DFT results

| crystal | symmetry | system | theory | remark | result | measured |
|---|---|---|---|---|---|---|
| tetragonal ordered Mg0.5Zn0.5O | P-4m2 | - | GGA-PBEsol | - | lattice constant a 3.252 Å; lattice constant c 4.482 Å; density 4.264 g/cm³; mean distance to the nearest neighbour 1.971 Å | - |
| rhombohedral In2Ga3Sb3As2 | R3m | - | r²SCAN | - | volume 28.8 Å³/atom | - |
| L21 ZrCu2In | - | at 8 GPa | GGA-PBEsol | - | lattice constant a 6.234 Å; density 9.132 g/cm³; mean distance to the nearest neighbour 2.700 Å; shortest distance from Zr to its first shell of neighbours 2.700 Å; longest distance from Zr to its first shell of neighbours 2.700 Å; change in volume -5.193 % | ZrCu2In (Fm-3m) at ambient pressure: a = 6.37 Å (diffraction) |
| monoclinic TiGeO4 | P21/c | - | GGA-PBEsol | - | lowest optical phonon at the zone centre (negative if imaginary) 38.41 cm⁻¹; mean lattice thermal conductivity at 300 K 7.036 W/(m K); mean lattice thermal conductivity at 300 K with a single isotope of each element 7.086 W/(m K) | - |
| Al3Ga3P4As2 | P3m1 | - | GGA-PBEsol | - | hole mass (harmonic mean over directions) 0.245 m_e; shear modulus (Hill average) 46.37 GPa; Young's modulus (Hill average) 116.7 GPa; elastic constant C11 150.6 GPa; elastic constant C12 49.35 GPa | - |
| hexagonal Zr2Cd | P63/mmc | using the Zr2In cell parameters | MACE-MPA-0 (machine-learned potential) | without LO-TO splitting | highest zone-center phonon frequency 167 cm-1 | - |
| rhombohedral PbSi8C | R3m | - | r2SCAN+SOC | - | formation energy 0.37 eV/atom | - |
| InGa3Al2Sb6 | Pmm2 | - | LDA | - | volume 29.1 Å³/atom | - |
| tetragonal CdGa2SnAs4 | I-42m | - | GGA-PBEsol | - | elastic constant C44 40.88 GPa; highest zone-centre vibration of the computed cell 239.7 cm⁻¹; Poisson's ratio (Hill average) 0.281; longitudinal speed of sound in a polycrystal 4.311 km/s; transverse speed of sound in a polycrystal 2.379 km/s; elastic Debye temperature 269.2 K | - |
| Cs2MoF5 | P4/mmm | +1.5% biaxial strain in the (001) plane, other dimensions held | r2SCAN+D3(BJ)-ATM | not the ground state | largest spin moment on one atom 1.948 μB; energy relative to the unstrained cell 1.254 meV/atom; mean in-plane stress, positive in tension 0.571 GPa | - |
| hexagonal FeCo4Mn | P6/mmm | -2.4% uniaxial deformation along [0001] | GGA-PBEsol | doubtful; without LO-TO splitting | highest zone-center phonon frequency 323 cm-1 | - |
| orthorhombic Mn3FeNi2Ge2 | Fmmm | - | r²SCAN | - | net magnetic moment 1.50 μB/atom | - |
| cubic Cu3In | Pm-3m | using the Cu3Al cell parameters | HSE06 | - | density of states within about 0.2 eV of the Fermi level 0.219 states/eV per atom; mean Fermi velocity 14.45 10⁵ m/s | - |
| orthorhombic silicon disulfide | Ibam | - | rev-vdW-DF2 | without LO-TO splitting | highest zone-center phonon frequency 600 cm-1 | highest zone-centre phonon = 630 cm⁻¹ (bulk chain structure of edge-sharing tetrahedra, Raman) |
| orthorhombic ordered GaAs0.25Sb0.75 | Pmm2 | - | GGA-PBEsol | - | lowest optical phonon at the zone centre (negative if imaginary) 50.00 cm⁻¹ | - |
| hexagonal WPt5 | P-62m | - | EAM (force field) | - | lowest optical phonon at the zone centre (negative if imaginary) 51.73 cm⁻¹ | - |
| orthorhombic HgSnBiSb | I212121 | - | r2SCAN+SOC | - | formation energy 0.04 eV/atom | - |
| SrAuIn2Ge | I4mm | -0.5% uniaxial strain along [110] | r²SCAN | - | lowest optical phonon at the zone centre (negative if imaginary) 52.31 cm⁻¹ | - |
| ilmenite-type LN | - | - | mBJ | - | calculated band gap 4.76 eV | LiNbO3 (R3c): band gap = 3.97 eV (optical absorption edge) |
| triclinic In5SnBi2SbTe | P1 | - | r2SCAN+D3(BJ)-ATM | - | volume 36.6 Å³/atom | - |
| orthorhombic LiSi2P3 | Imm2 | - | rev-vdW-DF2 | - | transverse speed of sound in a polycrystal 4.056 km/s; elastic Debye temperature 501.6 K | - |
| MgHg2Te3 | P3m1 | - | GGA-PBEsol | - | formation energy -0.37 eV/atom | - |
| monoclinic W5Ru3 | Pm | - | r²SCAN | - | mean distance from the Ru site to its first shell of neighbours 2.846 Å | - |
| trigonal In2Ga2PAs3 | P3m1 | - | HISS+SOC | - | calculated smallest direct gap 0.783 eV | - |